ZnSn2Te3 [P-3m1, no. 164]
functional: PBE
volume: 30 Å³/atom

ordered AlSb0.5As0.5 [R3m, no. 160], -2.4% biaxial strain in the (0001) plane
functional: PBE
volume: 26 Å³/atom

Al2NiRu [P4mm, no. 99]
functional: RPBE
volume: 13 Å³/atom

orthorhombic tridymite (SiO2) [C222_1, no. 20], +0.75% biaxial strain in the (001) plane
functional: MACE-MPA-0 (machine-learned potential)
volume: 16 Å³/atom
observed: unstrained SiO2 (C2221): volume 15.08 Å³/atom (diffraction)

NiPdGeSi [Pmn2_1, no. 31]
functional: revPBE
volume: 15 Å³/atom

HgMnSSe [P3m1, no. 156]
functional: MACE-MPA-0 (machine-learned potential)
volume: 27 Å³/atom

TiSiO4 [P6_3, no. 173], at 12 GPa
functional: PBE
volume: 15 Å³/atom

Sb2S3 [C2/m], -3% biaxial strain in the (001) plane
functional: PBE+D3(BJ)
volume: 23 Å³/atom
observed: unstrained Sb2S3 (Pnma): volume 24.25 Å³/atom (173 K, diffraction)

Ga2Al2GeO8 [C2/m], +2.4% uniaxial strain along [001]
functional: PBE
volume: 11 Å³/atom

BaSr2Ti3O9 [P-3m1], +2.25% biaxial strain in the (0001) plane
functional: SevenNet-l3i5 (machine-learned potential)
volume: 13 Å³/atom

RuCu [P-6m2]
functional: SevenNet-l3i5 (machine-learned potential)
volume: 13 Å³/atom

ordered Ga0.5In0.5As0.5Sb0.5 [C2/m, no. 12]
functional: PBEsol
volume: 22 Å³/atom

ordered Zr0.25Ti0.75O2 [P-4m2, no. 115], at 12 GPa
functional: rigid-ion Morse (force field)
volume: 12 Å³/atom

Ir3Fe [Pm-3m, no. 221]
functional: PBEsol
volume: 13 Å³/atom

NiFeO2 [Fd-3m, no. 227]
functional: PET-OMat-S (machine-learned potential)
remark: not the ground state
volume: 10 Å³/atom

ZnIn2S4 [I-4]
functional: PBEsol
volume: 23 Å³/atom
observed: ZnIn2S4 (R3m): volume 22.65 Å³/atom (diffraction)

ordered Hf0.5Zr0.5S2 [P-3m1, no. 164], +0.8% biaxial strain in the (0001) plane
functional: LDA
volume: 21 Å³/atom

half-Heusler NiLuSb
functional: PBE+U
volume: 20 Å³/atom
observed: volume 20.04 Å³/atom (diffraction)

AlScLa2O6 [R-3, no. 148], -0.8% biaxial strain in the (0001) plane
functional: SCAN
volume: 12 Å³/atom

Ga3Al4As7 [R3m, no. 160], R3m order with 29% unlike pairs
functional: PBE
volume: 24 Å³/atom

ordered W0.5Mo0.5SSe [P-6m2, no. 187], -1.5% biaxial strain in the (0001) plane
functional: rev-vdW-DF2
volume: 19 Å³/atom

NbLiSO [Pmm2, no. 25]
functional: MACE-MPA-0 (machine-learned potential)
volume: 16 Å³/atom

ordered In0.75Ga0.25Se0.5S0.5 [P3m1, no. 156], -2% biaxial strain in the (0001) plane
functional: PET-OMat-S+D3(BJ) (machine-learned potential)
volume: 26 Å³/atom

In2AuNi [P2/m, no. 10], +1.5% biaxial strain in the (100) plane
functional: PBEsol
volume: 20 Å³/atom

HfWTe4 [P-6m2, no. 187]
functional: rev-vdW-DF2
volume: 28 Å³/atom

Al8Co2ZnCa [Cmmm, no. 65]
functional: PBE
volume: 17 Å³/atom

In2ZnO4 [R3m]
functional: MACE-MPA-0 (machine-learned potential)
volume: 14 Å³/atom

SnCuO2 [P4mm, no. 99], -2% uniaxial strain along [100]
functional: PBE+D3(BJ)
volume: 15 Å³/atom

L10 PtFe
functional: EAM (force field)
volume: 13 Å³/atom
observed: volume 13.80 Å³/atom (diffraction)

Ta3Nb3CN5 [Cm], -1.6% biaxial strain in the (001) plane
functional: MACE-MPA-0 (machine-learned potential)
volume: 11 Å³/atom

grattarolaite (Fe3PO7) [R3m]
functional: PET-OMat-S (machine-learned potential)
remark: not the ground state
volume: 12 Å³/atom
observed: volume 11.54 Å³/atom (diffraction)

Na2CsS3 [Amm2]
functional: PBE
volume: 31 Å³/atom